[DFT-r2SCAN] Sr2Pt3ZnGe4 in P-4m2: average atomic basin volume of strontium from Bader analysis = 17.8 Å³, average atomic basin volume of platinum from Bader analysis = 24.9 Å³, average atomic basin volume of zinc from Bader analysis = 15.7 Å³, average atomic basin volume of germanium from Bader analysis = 17.9 Å³
[DFT-r2SCAN] Rb2Li2SiO4 in P-1: mean Bader charge on rubidium atoms = 0.84 e, mean Bader charge on lithium atoms = 0.89 e, mean Bader charge on silicon atoms = 3.28 e, mean Bader charge on oxygen atoms = -1.68 e
[DFT-r2SCAN] W8Ru in I4/mmm: formation energy per atom = 0.09 eV atom⁻¹
[DFT-r2SCAN] Au2Zn in Immm: zz component of the Zn electric-field-gradient tensor in its principal axis system = 1.45 ×10²¹ V/m², quadrupole asymmetry parameter for zinc = 0.50, magnitude of the Zn quadrupole coupling constant = 4.28 MHz, highest ν_NQR(Zn) = 1.23 MHz
[DFT-r2SCAN] V3B3C in Cmcm: lightness (L*) = 80, colour parameter a* = -2, CIELAB b* = 6, chroma in the CIE L*a*b* colour space = 6
[DFT-r2SCAN] CaAl2Si2O7(OH)2·H2O in Pnma: volume per atom = 8.9 A^3/atom; vs measured: volume = 8.84 Å³/atom (155 K, diffraction)
[r²SCAN+U] La3Mn2Sb3O14 in R-3m: total magnetic moment per atom = 0.00 μ_B/atom
[r²SCAN shifted to the HSE06 gap] Ca2ZnAsP in P21/m: computed onset–gap separation (E_onset − E_gap) = 0.92 eV, direct absorption edge (α = 10 μm⁻¹) = 2.33 eV, coefficient of direct absorption for 589 nm light = 1.3 per μm, ideal PCE at 0.5 μm absorber thickness (direct transitions only) = 15.1 %
[r²SCAN+rVV10] K2VAs2 in Ibam: electron band mass = 0.31 m0
[DFT-r2SCAN] K4TlF5 in Immm: K 3p orbital occupancy per atom = 6.0, mean energy of the filled potassium 3p states measured from the valence band edge = -11.74 eV, Tl 6s orbital occupancy per atom = 1.8, mean energy of the filled thallium 6s states measured from the valence band edge = -3.02 eV, Tl 6p orbital occupancy per atom = 0.5, mean energy of the filled thallium 6p states measured from the valence band edge = -2.99 eV
[DFT-r2SCAN] InS in R3m: m*_DOS (electrons) = 1.3 m0, effective density of states at the conduction band edge at room temperature = 3.7e+19 per cm³, splitting between the lowest and second-lowest conduction bands = 1.37 eV, mh* = 0.45 m0, mh* (DOS) = 2.1 m0, valence band effective density of states Nv at room temperature = 7.4e+19 per cm³
[DFT-r2SCAN] MgSeO3 in Pnma: c-axis hole mass mh,c = 2.0 m0, mh* (∥ a) = 2.0 m0, hole effective mass along b = 5.6 m0
[DFT-r2SCAN] Ca2InAlO5 in Cmc21: B0 = 103 GPa
[r²SCAN+rVV10] NaAg5Cl8 in I-4: imaginary dielectric function ε2 (interband only) at 0.5 eV = 12, imaginary dielectric function ε2 (interband only) at 0.75 eV = 6.2, imaginary dielectric function ε2 (interband only) at 1 eV = 4.6, imaginary dielectric function ε2 (interband only) at 1.25 eV = 3.4, imaginary dielectric function ε2 (interband only) at 1.5 eV = 2.5, imaginary dielectric function ε2 (interband only) at 2 eV = 0.82
[r²SCAN+rVV10] RbNa2Ag3Sb2 in R-3m: modulus of rigidity (G) = 17.3 GPa, Young modulus = 43.1 GPa, ν = 0.24, mass density = 5.32 g/cc, bulk modulus B = 27.5 GPa, universal elastic anisotropy (AU) = 0.62
[DFT-r2SCAN] La2Co7 in R-3m: density of states at the Fermi level = 0.90 per eV per atom
[r²SCAN+SOC] monoclinic double perovskite La2MgHfO6: valence-band spin splitting Δv = 0.00 meV, linear-in-k valence-band spin-splitting parameter = 0.00 eV Å, conduction-band spin splitting = 0.00 meV, SOC-induced spin-splitting parameter α (conduction band) = 0.00 eV Å
[r²SCAN+rVV10] PuCl6 in R-3: abs(m_spin) on Pu (SOC) = 2.56 Bohr magnetons, net spin magnetic moment including spin–orbit interaction = 1.89 μB per formula unit
[DFT-r2SCAN] Ti2Fe2RhPtGa2 in P-4m2: formation energy per atom = -0.60 eV atom⁻¹
[r²SCAN+rVV10 shifted to the HSE06 gap] BSeF in Pm: RI (long-wavelength limit) = 2.11, ion-clamped dielectric constant = 4.44, index of refraction n for 589 nm light = 2.17, long-wavelength Δn = 0.368, optical anisotropy Δn (589 nm) = 0.421, Abbe number = 26
[r²SCAN+U shifted to the HSE06 gap] BaSr3Co4O12 in P1: direct absorption edge (α = 1 μm⁻¹) = 2.97 eV, computed onset–gap separation (E_onset − E_gap) = 0.12 eV, direct absorption edge (α = 10 μm⁻¹) = 3.21 eV, coefficient of direct absorption for 589 nm light = 0.00 per μm, ideal PCE at 0.5 μm absorber thickness (direct transitions only) = 5.0 %
[r²SCAN+rVV10] SrLa3Se4 in Cmmm: resistivity × MFP, worst axis = 21.1 ×10⁻¹⁶ Ω m²
[DFT-r2SCAN] MgPt9Sn2 in P4/mmm: computed SOC-corrected band gap = 0.00 eV
[r²SCAN+rVV10 shifted to the HSE06 gap] K2TbPuTe4 in P2/m: RI (long-wavelength limit) = 2.43, ion-clamped dielectric constant = 5.91, index of refraction n for 589 nm light = 2.75, long-wavelength Δn = 0.214, optical anisotropy Δn (589 nm) = 0.502, direct absorption edge (α = 1 μm⁻¹) = 2.02 eV